According to DFT (r2SCAN), Na₄Cl [R3̄m] has a computed electronic band gap of 0.00 eV. According to r2SCAN+U, NbV₃O₁₀ [P4/n] has a computed electronic band gap of 1.84 eV. At the r2SCAN+rVV10 level, Na₂ThBr₆ [Pnnm] shows a computed electronic band gap of 4.37 eV. According to GW (G0W0 from r2SCAN), MoO₃ [P2/c] (start: r²SCAN) has a computed electronic band gap of 3.40 eV. In experiments on MoO3 (Pnma), the band gap is 2.8 eV (powder, diffuse reflectance). According to hybrid DFT (HSE06), PtVB₅P₆O₂₆ [Pnc2] has a computed electronic band gap of 1.89 eV. According to DFT (r2SCAN), Co₃RhO₆ [R3] has a computed electronic band gap of 0.99 eV. According to HSEsol, CaSm₂Se₄ [I4̄2d] (remark: 4f levels left out) has a computed electronic band gap of 2.38 eV. At the HSE06 with spin-orbit coupling level, Hf₃ZrO₈ [I4̄2m] shows a computed electronic band gap of 6.16 eV. At the hybrid DFT (HSE06) level, Mg₂AsN₃ [Cmc2₁] shows a computed electronic band gap of 4.10 eV. According to hybrid DFT (HSE06), Al10As4S9 [R3] has a computed electronic band gap of 3.05 eV. According to r2SCANh, In14O15 [Cm] has a computed electronic band gap of 1.97 eV. According to DD-r2SCANH with spin-orbit coupling, HfOS [P2₁3] has a computed electronic band gap of 4.20 eV. According to hybrid DFT (HSE06), Zn₄SbAsI₂ [I4̄2m] has a computed electronic band gap of 2.17 eV. According to hybrid DFT (HSE06), Cs₂AgSbTe₄ [Fddd] has a computed electronic band gap of 0.44 eV. At the hybrid DFT (HSE06) level, CaB₂O₄ [P6₃] shows a computed electronic band gap of 7.83 eV. According to r2SCAN+rVV10, Au2Cd3 [P-3m1] has a computed electronic band gap of 0.00 eV.